DFT results

Task: estimate the Boltzmann equation in the hybrid HSE06 result for SnAu2CdS4 in C2/c (temperature: 300).
Answer: direction-averaged lattice thermal conductivity κ_lat at room temperature from the HSE06 phonon BTE 3.86 W/mK, phonon thermal conductivity κph in the direction where it is lowest, from the Boltzmann equation with HSE06 at room temperature 2.45 W/mK, ratio of κL along the most conductive direction to that along the least conductive at room temperature (Boltzmann transport, HSE06) 2.68, average phonon linewidth as a percentage of frequency at room temperature from a BTE calculation at the HSE06 level 2.73 % and proportion of lattice thermal conductivity due to interband phonon tunnelling at room temperature (Boltzmann transport, HSE06) 4.82 %

Q: What does DFT-r2SCAN give for Ir3OsTi3HfSb4 in R3m?
A: The volume is 19.7 Å³ per atom.

Task: estimate the r2SCAN, at 300 K with vibrations result for α-MnSe in Fm-3m.
Answer: V(300 K) from r2SCAN with phonon contributions 20.24 Å³ per atom
In the lab, it shows a volume of 20.66 Å³/atom (diffraction).

Q: What does derived from AMSET without the carriers' screening of phonons (r2SCAN's bands fitted to HSE06's, with spin-orbit coupling), and from the phonons' Boltzmann equation (r2SCAN) give for In2ZnCu2S5 in Cm?
A: The peak p-type ZT at 600 K with the lattice thermal conductivity scaled from 300 K is 0.11.

Q: What does Ziman's formula (on r2SCAN's electron-phonon coupling, with PBEsol's spin-orbit correction) give for AlHf3N in Cmcm?
A: The relative increase in electron-phonon resistivity with temperature at room temperature in r²SCAN (spin-orbit correction included, if any) is 0.381 % per K.

Task: estimate the DFT-HSE06 result for ordered Hg0.5Zn0.5BeTe2 in Pmm2 (carriers: both).
Answer: min[E_VB1(k) − E_VB2(k)] for the top two valence bands near the VBM (HSE06) 0.13 eV and HSE06 density-of-states mass max(mde, mdh) 0.31 m₀

Task: estimate the GW (G0W0@r2SCAN) result for BeOsGe in Fdd2 (start: r²SCAN).
Answer: calculated VBM–CBM gap 1.26 eV

Task: estimate the DFT-r2SCAN result for Al2Cu2Li5 in P-3m1.
Answer: density ρ 2.79 g cm⁻³, signed distance to the hull of all other phases (positive above) 24 meV atom⁻¹, cohesion energy 2.67 eV per atom and electronic density of states at the Fermi level N(EF) 0.32 per eV per atom

Task: estimate the the Boltzmann equation for a metal (r2SCAN, scaled by Ziman's formula, with PBEsol's spin-orbit correction) result for Al4PtSrSi2 in P4/mmm (spin-orbit: if heavy).
Answer: Ziman resistivity ρe-ph at T = 77 K (r²SCAN plus SOC correction, if any) 3.63 μΩ cm

Q: What does DFT-r2SCAN give for Li2Pd2H3 in Cmmm?
A: The volume is 9.0 Å³ per atom.

Q: What does DFT-r2SCAN give for Cu3Mg in Pm-3m?
A: The volume is 12.9 Å³ per atom.

Q: What does r2SCAN, with independent particles give for BaSbAs in Pm?
A: The k (film, λ = 365 nm) is 2.16 and the n (film, λ = 365 nm) is 3.10.

Q: What does Boltzmann equation in r2SCAN give for CsScIBr3 in P21/c (temperature: 300)?
A: The ⟨Γ/ω⟩ (phonon BTE, r2SCAN, 300 K) is 10.45 %.

Q: What does derived from AMSET without the carriers' screening of phonons (r2SCAN's bands fitted to HSE06's, with spin-orbit coupling), and from the phonons' Boltzmann equation (r2SCAN) give for Ag2CdSiTe4 in I-4 (temperature: 300)?
A: The peak p-type ZT at 600 K with the lattice thermal conductivity scaled from 300 K is 1.13.

Q: What does r2SCAN, of the electrons alone, at long wavelengths give for LiCd2AlTe4 in Pmn21?
A: The Δn is 0.039 and the RI is 2.524.

Task: estimate the r2SCAN+rVV10 result for the (111) facet of Ga3Ag in Pm-3m.
Answer: WF 4.28 eV

Task: estimate the DFT-r2SCAN result for InTi3 in Pm-3n (remark: the magnetic order is undecided).
Answer: maximum local magnetic moment 0.63 μB, magnetisation μ0M 0.00 T, absolute spin polarisation at the Fermi level 0.00 % and energy of the lowest non-ferromagnetic order relative to the ferromagnetic state -4 meV per magnetic atom

Task: estimate the HSE06 with spin-orbit coupling result for BiCdSrCs2As in Pbam.
Answer: HSE06 spin-splitting energy ΔE at the CBM 0.000 meV, HSE06+SOC band gap 0.21 eV, HSE06 spin splitting at the valence band maximum 0.000 meV, coefficient of the k-linear term in the valence-band-edge spin splitting calculated with HSE06 0.00 eV Å, CBM k-linear spin-splitting strength (HSE06+SOC) 0.00 eV Å and difference between the minimum direct gap and the fundamental gap (HSE06+SOC) 0.00 eV

Q: What does DFT-r2SCAN give for NaNbSiO5 in Pna21?
A: The calculated VBM–CBM gap is 4.03 eV.

Q: What does DFT-PBEsol give for the (11-20) facet of MgSi11C11 in P3m1?
A: The WF is 5.14 eV.

Q: What does DFT-r2SCAN give for Mo2Nb2C3 in C2/m?
A: The volume is 12.1 Å³ per atom.

Q: What does r2SCAN+rVV10 give for InRbCsSb2 in Cmcm?
A: The lattice contribution to the thermal conductivity along a at room temperature (Boltzmann transport, r2SCAN functional) is 0.54 W/mK, the phonon thermal conductivity along b at room temperature from r²SCAN Boltzmann transport calculations is 0.18 W/mK, the r2SCAN BTE lattice thermal conductivity along c at room temperature is 0.29 W/mK, the phonon MFP at 50% of cumulative κL at room temperature from the Boltzmann transport equation with r2SCAN is 11.0 nm, the directionally averaged lattice thermal conductivity κl at room temperature for a monoisotopic composition (Peierls–Boltzmann equation, r2SCAN) is 0.34 W/mK and the Γ_4ph/Γ_total of heat-carrying phonons at room temperature (r2SCAN, BTE) is 17.0 %.

Q: What does DFT-r2SCAN give for Sc2ZrRu3 in P-3m1?
A: The net magnetization is 0.00 μ_B/atom.

Q: What does Boltzmann equation in PET-MAD, on a structure that the potential relaxed and DFT didn't give for Zn2GeCl6 in Pna21 (temperature: 300)?
A: The average phonon linewidth as a percentage of frequency at room temperature from a BTE calculation with a machine learning potential (MLP) is 12.28 %.